Simulation summary

r2SCAN+rVV10 predicts that K2TiS3 (C2/c) has a static dielectric constant of 12.

Experiment gives BaMgF4 (Cmc21) a static permittivity of 10 (film). r²SCAN predicts that BaMgF4 (Cmc2_1) has a static dielectric constant of 11.

r2SCAN+rVV10 gives InOCl (Pmmn) a static dielectric constant of 7.

r2SCAN+D4 predicts that Lu2Se2ClF (Cmcm) has a static dielectric constant of 11.

r2SCAN+rVV10 gives BeInPO4 (Pna21) a static dielectric constant of 20.

HSE06 gives NaIn(CO3)2 (R-3) a static dielectric constant of 7.

r2SCAN+D4 predicts that Ti(SCN)2Cl2 (P21/c) has a static dielectric constant of 14.

r2SCAN+rVV10 predicts that rucklidgeite (PbBi2Te4) has a static dielectric constant of 89.

r²SCAN gives Cs4Na3Ac7O14 (R-3m) a static dielectric constant of 20.

r2SCAN+rVV10 gives LiBeF3 (Ama2) a static dielectric constant of 3.

r²SCAN predicts that Li2TlInO4 (I-4m2) has a static dielectric constant of 34.

r²SCAN predicts that LuRhF6 (R-3) has a static dielectric constant of 6.

r2SCAN+rVV10 gives WOBr4 (I4) a static dielectric constant of 9.

r2SCAN+rVV10 gives Zn2(NH2)Br3 (Pc) a static dielectric constant of 6.

Experiment gives KIO3 (P1) a static permittivity of 16.85 (298 K, at 2 MHz). r²SCAN predicts that rhombohedral KIO3 has a static dielectric constant of 9.

r²SCAN predicts that delafossite AgScO2 (R-3m) has a static dielectric constant of 12.

r2SCAN+rVV10 gives PdRuAs2S2 (P21) a static dielectric constant of 32.

r²SCAN predicts that KAg2As (I4/mmm) has a static dielectric constant of 13.

r²SCAN predicts that BaNdO(BO3) (P-6m2) has a static dielectric constant of 28.

r2SCAN+rVV10 gives KAgTe (P4/nmm) a static dielectric constant of 11.

r²SCAN predicts that SrY2Si3O10 (P4/mmm) has a static dielectric constant of 26.

r²SCAN gives LiZnI5 (P1) a static dielectric constant of 8.

PBEsol gives Ca2TiO4 (Pbca) a static dielectric constant of 62.

r2SCAN+rVV10 predicts that Zn2(TeO3)Cl2 (P2_1/m) has a static dielectric constant of 14.

In the lab, KAlSi2O6 (leucite, I41/a) shows a static permittivity of 7.13 (at radio frequency). r²SCAN predicts that KAlSi2O6 (P2_1) has a static dielectric constant of 5.

Experimentally, PbMoO4 (I41/a) has a static permittivity of 40 (wulfenite, along c, mineral, radio to microwave frequency). r²SCAN gives scheelite-type PbMoO4 a static dielectric constant of 28.

As measured, CdI2 (phase not stated) has a static permittivity of 5.4 (along c, infrared reflectivity). r2SCAN+D4 predicts that 2H-CdI2 has a static dielectric constant of 10.

In the lab, KMgF3 (Pm-3m) shows a static permittivity of 5.39 (single crystal, infrared reflectivity at room temperature). r²SCAN predicts that perovskite KMgF3 (Pm-3m) has a static dielectric constant of 6.

r²SCAN gives CsNaHfF6 (F-43m) a static dielectric constant of 5.

r²SCAN predicts that Li5Nb5W3O24 (R3) has a static dielectric constant of 39.

r2SCAN+D4 predicts that HfNCl (Pmmn) has a static dielectric constant of 15.

r²SCAN predicts that monoclinic NbO(PO4) (P21/c) has a static dielectric constant of 26.